Computed values

crystal, space group, method, bulk modulus B [GPa], measured
HfPt2Zn, "Pmmn, No. 59", r²SCAN, 199, -
Fe3Ir2, "C2/m, No. 12", r²SCAN, 223, -
NaHgGe, "P21/c, No. 14", LDA, 37, -
BeCdGe2As4, "I-4, No. 82", r2SCAN+rVV10, 70, -
Pb2Te5, "P1, No. 1", r2SCAN+rVV10, 21, -
Zn5SeS4, "I-4, No. 82", r2SCAN+rVV10, 78, -
Mg7Si8O22(O2), "C2/m, No. 12", r²SCAN, 93, -
PrZn11, "I41/amd, No. 141", r²SCAN, 94, -
Ge5Te6, R-3m, r2SCAN+rVV10, 40, -
Zn2NBr, "Pna21, No. 33", r2SCAN+rVV10, 56, -
YZrN2, R-3m, GGA-PBEsol, 220, -
Li2CuIn2, "R-3m, No. 166", r²SCAN, 54, -
CaHg2, P6/mmm, r2SCAN+rVV10, 50, -
Mn4Co8Ga3Ge, "R-3m, No. 166", r²SCAN, 198, -
Cu5Zn8, I-43m, r²SCAN, 126, bulk modulus = 121 GPa (synchrotron powder XRD in a diamond anvil cell to 50 GPa)
InGa7Si8O28, "P1, No. 1", r²SCAN, 118, -